Computed values

TaNbW2Co8 in P3m1, #156, ε_[1-100] = -4.5%, uniaxial / HSE / electronic density of states near the Fermi level (within about 0.4 eV) 0.668 states/eV per atom / energy relative to the unstrained structure 29.44 meV/atom / longitudinal stress in uniaxial tension (+) or compression (−) -16.66 GPa
Ca8Ni3Pb in Pm, #6, in the unit cell of Ca8CuNi3 / r²SCAN / electronic density of states near the Fermi level (within about 0.4 eV) 0.829 states/eV per atom
Mn4SnSe8 in R-3m, #166, opposite spins on successive (10-10) layers / GGA-PBEsol / electronic density of states near the Fermi level (within about 0.4 eV) 0.582 states/eV per atom / spin polarisation near the Fermi level 15.13 % / largest atomic spin magnetic moment 3.370 μ_B / total energy relative to the ferromagnetically initialized calculation 23.18 meV per Mn atom
Mn2Cu9Sb in P4/mmm, #123, under an applied pressure of 3 GPa / LDA / electronic density of states near the Fermi level (within about 0.4 eV) 0.604 states/eV per atom / spin polarisation near the Fermi level -46.69 % / largest atomic spin magnetic moment 3.360 μ_B
Cd2HgMg2S4Se in C2, #5, ordered, space group C2, 61% unlike pairs / GGA-PBEsol / electronic density of states near the Fermi level (within about 0.4 eV) 0.135 states/eV per atom / energy difference ΔE with respect to the Imm2 ordered configuration 3.666 meV/atom
Ni4Au2CuAgPb8 in C2/m, #12, under an applied pressure of 3 GPa / optB88-vdW / electronic density of states near the Fermi level (within about 0.4 eV) 0.518 states/eV per atom
IrGa4Al in I4/mcm, #140, (001) plane strained biaxially by -1.2% / HSE / electronic density of states near the Fermi level (within about 0.4 eV) 0.296 states/eV per atom / energy relative to the unstrained structure 2.884 meV/atom / mean in-plane normal stress in the tension-positive convention -2.269 GPa
pyrite-type palladium diselenide / HSE / electronic density of states near the Fermi level (within about 0.4 eV) 0.466 states/eV per atom
Ru6CuRhAl16 in C2/m, #12, ε_biax = +3% in the (001) plane, all other strains zero / GGA-PBEsol / electronic density of states near the Fermi level (within about 0.4 eV) 0.295 states/eV per atom / energy relative to the unstrained structure 26.31 meV/atom / mean in-plane normal stress in the tension-positive convention 9.640 GPa
Sn8GePb7 in P-4, #81, (110) plane strained biaxially by -2.4% / SCAN / electronic density of states near the Fermi level (within about 0.4 eV) 0.185 states/eV per atom
HfZrTi2Nb4Ge4 in Amm2, #38, under an applied pressure of 16 GPa / vdW-DF2 / electronic density of states near the Fermi level (within about 0.4 eV) 0.501 states/eV per atom
In3B3N4P2 in Amm2, #38, in the unit cell of In3B3N4As2 / rev-vdW-DF2 / electronic density of states near the Fermi level (within about 0.4 eV) 0.220 states/eV per atom
Ag2SbAsSe4 in Imma / GGA-PBEsol / electronic density of states near the Fermi level (within about 0.4 eV) 0.194 states/eV per atom
VPt2S6 in R-3, #148, FM spin arrangement / mBEEF / electronic density of states near the Fermi level (within about 0.4 eV) 0.433 states/eV per atom / spin polarisation near the Fermi level 61.94 % / largest atomic spin magnetic moment 1.519 μ_B
NbMoSe4 in R3m, #160 / optB86b-vdW / electronic density of states near the Fermi level (within about 0.4 eV) 0.399 states/eV per atom
MnPt9Au2 in P4/mmm, #123 / GGA-PBEsol / electronic density of states near the Fermi level (within about 0.4 eV) 0.979 states/eV per atom / spin polarisation near the Fermi level 8.23 % / largest atomic spin magnetic moment 3.662 μ_B / magneto-crystalline anisotropy energy per atom (positive values indicate an easy axis) -0.075 meV/atom / uniaxial magnetocrystalline anisotropy constant Ku (positive for easy axis) -0.797 MJ/m³ / mL (most magnetic element) 0.032 μ_B
Sn3Sb2Se6 in P-31m, +2.25% shear strain between [11-20] and [0001] / r²SCAN / electronic density of states near the Fermi level (within about 0.4 eV) 0.138 states/eV per atom / energy relative to the unstrained structure 1.162 meV/atom / shear component of the stress tensor 0.582 GPa
PdSn3P4 in Amm2, #38 / r²SCAN / electronic density of states near the Fermi level (within about 0.4 eV) 0.266 states/eV per atom / energy difference ΔE with respect to the I-42m ordered configuration 49.68 meV/atom
Ni9AuSn2 in P4/mmm / GGA-PBEsol / electronic density of states near the Fermi level (within about 0.4 eV) 1.192 states/eV per atom / spin polarisation near the Fermi level -25.32 % / modulus of rigidity (Hill average) 75.13 GPa / E_VRH 199.8 GPa / elastic stiffness constant C11 258.0 GPa / elastic stiffness constant C12 165.8 GPa
ZrSn3Se6Te2 in P3m1, #156 / rev-vdW-DF2 / electronic density of states near the Fermi level (within about 0.4 eV) 0.312 states/eV per atom
Mo4Al2CN in P-31m, #162 / v2-sregTM / electronic density of states near the Fermi level (within about 0.4 eV) 0.740 states/eV per atom
UPd2Si2 in I4/mmm, #139 / HISS / electronic density of states near the Fermi level (within about 0.4 eV) 0.511 states/eV per atom / largest atomic spin magnetic moment 2.556 μ_B [measured: ordered moment = 2.3 μB (for U)]
Sc6NiPt3Cu6 in P-6, #174 / GGA-PBEsol / electronic density of states near the Fermi level (within about 0.4 eV) 0.698 states/eV per atom
HfZrC2 in P3m1, #156 / SOGGA / electronic density of states near the Fermi level (within about 0.4 eV) 0.169 states/eV per atom / energy difference ΔE with respect to the P63/mmc ordered configuration 8.218 meV/atom